## GeSSe [P3m1]
PBE+D3(BJ) results
volume: 20.7 Å³/atom

## hexagonal ordered W0.5Mo0.5S2 [#187]
GFN1-xTB (tight binding) results
remark: doubtful: it relaxed to a cell whose proportions differ from the given one's by over 8%
volume: 17.3 Å³/atom

## rhombohedral ordered CdS0.5Se0.5 [#160]
Stillinger-Weber (force field) results
volume: 26.2 Å³/atom

## monoclinic Al2TaNbO8 [#8]
DFT-LDA results
volume: 11.5 Å³/atom

## cubic Zr [#225]
GGA-PBEsol results
volume: 22.2 Å³/atom
measured: Zr (Im-3m): volume = 23.72 Å³/atom (diffraction)

## rhombohedral ordered Sc0.5In0.5N [#166]
GGA-PBE results
volume: 12.3 Å³/atom

## cubic K2TaNbO6 [#225]
DFT-LDA results
volume: 12.3 Å³/atom

## orthorhombic PdNiSi2 [#31]
GGA-PBEsol results
volume: 13.3 Å³/atom

## orthorhombic YCo4Ni [#65]
GGA-PBEsol results
volume: 13.1 Å³/atom

## ZnCdIn4O8 [F-43m]
WC results
volume: 13.3 Å³/atom

## B2 CuPd [#221]
GGA-PBEsol results
volume: 13.0 Å³/atom
measured: volume = 13.34 Å³/atom (diffraction)

## monoclinic Cr3MoFeCoB4 [#6]
SevenNet-l3i5 (machine-learned potential) results
volume: 9.3 Å³/atom

## MgCuIn4S8 [F-43m]
PET-MAD-S 1.6 (machine-learned potential) results
volume: 21.7 Å³/atom

## spinel LiTi2O4 [Fd-3m]
GGA-PBE results
volume: 10.8 Å³/atom
measured: volume = 10.55 Å³/atom (diffraction)

## tetragonal SrTiO3
GGA-PBE results
volume: 12.2 Å³/atom
measured: volume = 11.84 Å³/atom (diffraction)

## ScAlO3 [C2/m]
GGA-PBE results
volume: 11.5 Å³/atom
measured: ScAlO3 (Pnma): volume = 9.30 Å³/atom (293 K, diffraction)